DFT results

We ran DFT-r2SCAN on Ti<sub>3</sub>ZrO<sub>8</sub> [No. 71] and found that its longest center-to-vertex distance in the Zr coordination polyhedron is 2.083 Å. When ZnCdS<sub>2</sub> [No. 156] (uniaxial strain ∥ [1-100]: +1.5%) is calculated with WC, the theoretical lowest direct band-gap energy E<sub>dir</sub> is 1.109 eV. We ran DFT (LDA) on Mg2ZrTiO6 [I4mm] (at 5 GPa) (remark: doubtful: it includes the strain energy of another functional's geometry) and found that its H − H(P4/mmm) is -240.9 meV atom⁻¹. When HfO2 [P42/nmc] is calculated with MACE-MPA-0 (machine-learned potential), the average volume per atom is 11.3 Å^3/atom. When HfO2 (P21/c) is measured, the volume is 11.53 Å³/atom (diffraction). We ran PET-OMat-S (machine-learned potential) on In<sub>2</sub>AsSb [No. 156] (uniaxial strain ∥ [0001]: +1.5%) and found that its strain energy per atom is 1.890 meV atom⁻¹ and its longitudinal stress in uniaxial tension (+) or compression (−) is 1.204 GPa. We ran DFT-PBEsol on BiCa<sub>4</sub>As [No. 107] (under 1 GPa) and found that its softest optical mode frequency at q = 0 (negative if unstable) is 72.12 1/cm. We ran DFT-PBEsol on a sheet of HfMoSe10 (remark: doubtful) and found that its vacuum work function is 4.44 eV. We ran DFT-PBEsol on TiMoP [Pmn21] (+2.4% biaxial strain in the (001) plane) and found that its electronic density of states near the Fermi level (within about 0.4 eV) is 0.595 states/eV per atom and its average in-plane normal stress (+ tensile, − compressive) is 8.681 GPa. We ran revTPSS on Al<sub>8</sub>Cu<sub>4</sub>Y [No. 139] (remark: doubtful: it includes the strain energy of another functional's geometry) and found that its formation energy from the elements is -0.31 eV atom⁻¹. We ran rSCAN on SnGeSi2O8 [Imm2] (+1% uniaxial strain along [010]) and found that its reciprocal of the direction-averaged inverse hole effective mass is 1.400 m0. We ran r2SCAN+D3(BJ) on ReNbS<sub>2</sub>Se<sub>2</sub> [No. 187] ((0001)-plane biaxial strain: +3%) and found that its a-axis lattice constant is 3.451 Å, its cell length c is 12.23 Å, its theoretical density is 6.602 g/cc, its average nearest-neighbor distance ⟨d<sub>NN</sub>⟩ is 2.514 Å, its shortest bond length from S to its first coordination sphere is 2.433 Å and its longest center-to-vertex distance in the S coordination polyhedron is 2.433 Å. When SnZnO<sub>2</sub> [No. 99] is calculated with PBE+D3(BJ), the theoretical density is 5.373 g/cc, the average nearest-neighbor distance ⟨d<sub>NN</sub>⟩ is 2.069 Å, the a-axis lattice constant is 3.872 Å, the cell length c is 4.453 Å and the average Zn-site bond length (4 nearest neighbors) is 2.017 Å. When Al<sub>6</sub>Au<sub>5</sub>Pd [No. 12] is calculated with DFT (LDA) (remark: doubtful: it includes the strain energy of another functional's geometry), the formation energy from the elements is -0.45 eV atom⁻¹. We ran PET-OMat-S (machine-learned potential) on GeSi2O6 [C2] (+2.4% uniaxial strain along [100], other dimensions held) and found that its strain energy per atom is 1.895 meV atom⁻¹ and its longitudinal stress in uniaxial tension (+) or compression (−) is 1.858 GPa. When Zn<sub>4</sub>TeSe<sub>2</sub>S [No. 111] is calculated with DFT-PBEsol, the theoretical density is 5.251 g/cc, the average nearest-neighbor distance ⟨d<sub>NN</sub>⟩ is 2.412 Å, the a-axis lattice constant is 5.677 Å, the cell length c is 5.683 Å and the average Zn-site bond length (4 nearest neighbors) is 2.461 Å. We ran GFN1-xTB (tight binding) on Al<sub>2</sub>In<sub>3</sub>P<sub>5</sub> [No. 119] ((001)-plane biaxial strain: +2%) and found that its average volume per atom is 24.7 Å^3/atom. We ran revTPSS on In<sub>4</sub>PAsSb<sub>2</sub> [No. 8] (remark: doubtful) and found that its electronic density of states near the Fermi level (within about 0.2 eV) is 0.029 states/eV per atom. We ran HSE06@PBE on SnGe<sub>2</sub>SiO<sub>8</sub> [No. 47] and found that its theoretical bandgap energy is 3.72 eV. When Hg<sub>2</sub>SeTe [No. 115] is calculated with Stillinger-Weber (force field), the Hill shear modulus is 16.10 GPa, the Young's modulus E in the Hill approximation is 43.29 GPa, the c<sub>11</sub> is 69.29 GPa, the c<sub>12</sub> is 31.11 GPa, the c<sub>13</sub> is 38.62 GPa and the c<sub>33</sub> is 62.66 GPa. We ran PET-MAD-S 1.6 (machine-learned potential) on Bi<sub>3</sub>Al<sub>2</sub>In [No. 156] and found that its softest optical mode frequency at q = 0 (negative if unstable) is 30.25 1/cm. When NiIr<sub>2</sub>Si<sub>6</sub> [No. 139] is calculated with DFT-r2SCAN, the formation energy from the elements is -0.49 eV atom⁻¹. We ran DFT-PBE on perovskite-type rubidium niobate [No. 38] and found that its average volume per atom is 14.6 Å^3/atom. Experiment gives it a volume of 13.63 Å³/atom (300 K, diffraction). When Al<sub>2</sub>In<sub>3</sub>As<sub>5</sub> [No. 8] ((001)-plane biaxial strain: +0.75%) is calculated with DFT-r2SCAN, the longest center-to-vertex distance in the In coordination polyhedron is 2.660 Å and the ε<sub>zz</sub> (z normal to the (001) plane) is -0.628 %. We ran DFT-r2SCAN on InSc<sub>2</sub>YN<sub>4</sub> [No. 10] and found that its shortest bond length from Y to its first coordination sphere is 2.372 Å and its longest center-to-vertex distance in the Y coordination polyhedron is 2.382 Å.